Simulation summary

| Crystal | Symmetry | System | Method | Remark | Net magnetic moment [μB per atom] | observed |
|---|---|---|---|---|---|---|
| bcc Fe | Im-3m | spins parallel | PBEsol+SOC | - | 2.13 | Fe (Im-3m): saturation moment per atom = 2.18 μB (derived from measured magnetisation and density) |
| Pr2ZrO2 | I4/mmm | - | MS1 | doubtful: the cells may be in different spin or electronic states, so their differences needn't come from the stated change | 0.23 | - |
| MgFePd6 | P4/mmm | -1% biaxial strain in the (001) plane | r2SCAN | - | 0.58 | - |
| NbZrTi2O8 | P422 | - | r2SCAN | - | 0.08 | - |
| Tl2MnSnTe4 (thallium manganese tin telluride) | I-42m | +2% biaxial strain in the (001) plane, other dimensions held | r2SCAN | - | 0.00 | - |
| BaIrGeO6 | P312 | - | N12 | - | 0.29 | - |
| Fe-Pt-Pd-Ni compound Fe3Pt2PdNi6 | Pmm2 | - | TM | - | 1.20 | - |
| Zr2Co3NiSi4 (zirconium cobalt nickel silicide) | C222 | - | r2SCAN | - | 0.10 | - |
| Fe-Pd-Ni compound Fe3PdNi12 | P4/mmm | +4.5% shear strain between [001] and [110] | PBEsol | - | 1.01 | - |
| IrPtCo6Si4 (iridium platinum cobalt silicide) | Pm | +0.5% biaxial strain in the (001) plane | r2SCAN | - | 0.39 | - |
| Fe2IrRh3Pt3 | Cm | +1.5% biaxial strain in the (010) plane, other dimensions held | PBEsol | not the ground state | 0.73 | - |
| inverse Heusler Mn2CoGe | F-43m | -0.75% biaxial strain in the (001) plane | WC | - | 0.75 | unstrained Mn2CoGe (F-43m): saturation moment per atom = 0.7475 μB (polycrystal, 5 K, SQUID) |
| CrIBr2 | C2 | spins alternating (001) planes | r²SCAN+rVV10 | - | 0.00 | - |
| Cr-Ag compound CrAg3 | I4/mmm | - | mBEEF | - | 1.12 | - |
| Co2Ni9As (cobalt nickel arsenide) | P4/mmm | - | PBEsol | - | 0.65 | - |
| Fe2As2N3Br3 | P1 | - | r2SCAN | - | 0.00 | - |